LDA predicts that zirconium mononitride in No. 189 has a volume of 12.7 Å³ per atom. When ZrN (Fm-3m) is measured, the volume is 11.99 Å³/atom (diffraction).
PET-OMat-S (machine-learned potential) gives sodium hydride in No. 160 a volume of 14.3 Å³ per atom. As measured, NaH (Fm-3m) has a volume of 14.53 Å³/atom (diffraction).
r²SCAN gives NiRhHg3Mg in No. 12 (P = 4 GPa) a volume of 19.2 Å³ per atom.
PET-OMAD-S (machine-learned potential) predicts that GaCuPdBa in No. 160 ((0001) in-plane biaxial strain of -3%) has a volume of 21.9 Å³ per atom.
vdW-DF-cx gives Na3H2F in No. 164 a volume of 13.9 Å³ per atom.
PBEsol predicts that Hf2ZnN in P63/mmc (at 3 GPa) has a volume of 15.0 Å³ per atom.
r²SCAN predicts that ThO2 in Fm-3m (-2.25% uniaxial strain along [111]) has a volume of 14.5 Å³ per atom. Experiment gives unstrained ThO2 (Fm-3m) a volume of 14.63 Å³/atom (diffraction).
rVV10 predicts that Ta2CSeTe in Cm has a volume of 19.0 Å³ per atom.
PET-OMAD-S (machine-learned potential) predicts that cubic double perovskite TaScBa2O6 has a volume of 13.8 Å³ per atom.
MACE-MPA-0 (machine-learned potential) predicts that SrCaPt3Zn in R3m (+0.75% uniaxial strain along [1-100]) has a volume of 19.8 Å³ per atom.
MS-PBEl predicts that PdVSb in No. 216 (P = 2.5 GPa) has a volume of 19.3 Å³ per atom.
r²SCAN predicts that Rh2TiHfAs2 in No. 115 has a volume of 17.6 Å³ per atom.
PBEsol gives RhNaF6 in No. 148 ((0001) in-plane biaxial strain of -2.4%) a volume of 14.8 Å³ per atom.
GAM gives Al2InScN4 in No. 160 a volume of 10.4 Å³ per atom.
LDA gives Ge3Si in No. 160 a volume of 21.2 Å³ per atom.
MS0 gives LiCsI2 in No. 129 a volume of 42.3 Å³ per atom.
PET-OMAD-S (machine-learned potential) gives hawleyite (cadmium(II) sulfide) (+1.5% [111] uniaxial strain) a volume of 24.9 Å³ per atom. In experiments on unstrained CdS (F-43m), the volume is 24.81 Å³/atom (diffraction).
SevenNet-0 (machine-learned potential) gives Nb2GaCrO8 in No. 12 a volume of 13.3 Å³ per atom.
r2SCAN0 gives CdMgTe2 in No. 8 a volume of 34.1 Å³ per atom.
r²SCAN gives Ga2CuLiSe4 in No. 82 (-0.75% [110] uniaxial strain) a volume of 22.4 Å³ per atom.
PBEsol gives Cd4RbP2As in No. 166 ((0001) in-plane biaxial strain of +1%) a volume of 25.5 Å³ per atom.
MS-PBEl gives Rh2In2Sn in P-3m1 a volume of 19.1 Å³ per atom.
r²SCAN predicts that Fe4HfSi3 in P4/mmm has a volume of 11.4 Å³ per atom.
r²SCAN gives BeCaBaSb2 in No. 36 (P = 2 GPa) a volume of 28.8 Å³ per atom.
vdW-DF-cx predicts that CaMg3 in No. 139 has a volume of 26.8 Å³ per atom.
r²SCAN predicts that B1 scandium monophosphide has a volume of 18.8 Å³ per atom. As measured, ScP (Fm-3m) has a volume of 18.74 Å³/atom (diffraction).
r2SCAN+rVV10 predicts that lead tetroxide in No. 14 has a volume of 18.3 Å³ per atom. Measurements on Pb3O4 (Pbam) find a volume of 18.19 Å³/atom (180 K, diffraction).
PET-OMAD-S (machine-learned potential) predicts that GaAlPN in P-4m2 has a volume of 15.1 Å³ per atom.
HSE06 predicts that Ag2AsS3 in No. 44 (remark: doubtful: it relaxed to a cell whose proportions differ from the given one's by over 8%) has a volume of 23.1 Å³ per atom.
PET-OMat-S (machine-learned potential) predicts that HfAu5 in P-62m has a volume of 18.2 Å³ per atom.
SevenNet-l3i5 (machine-learned potential) gives SiN2 in No. 205 (+2% [111] uniaxial strain) a volume of 7.6 Å³ per atom.
PBEsol gives MgLi2GeTe4 in No. 82 a volume of 30.7 Å³ per atom.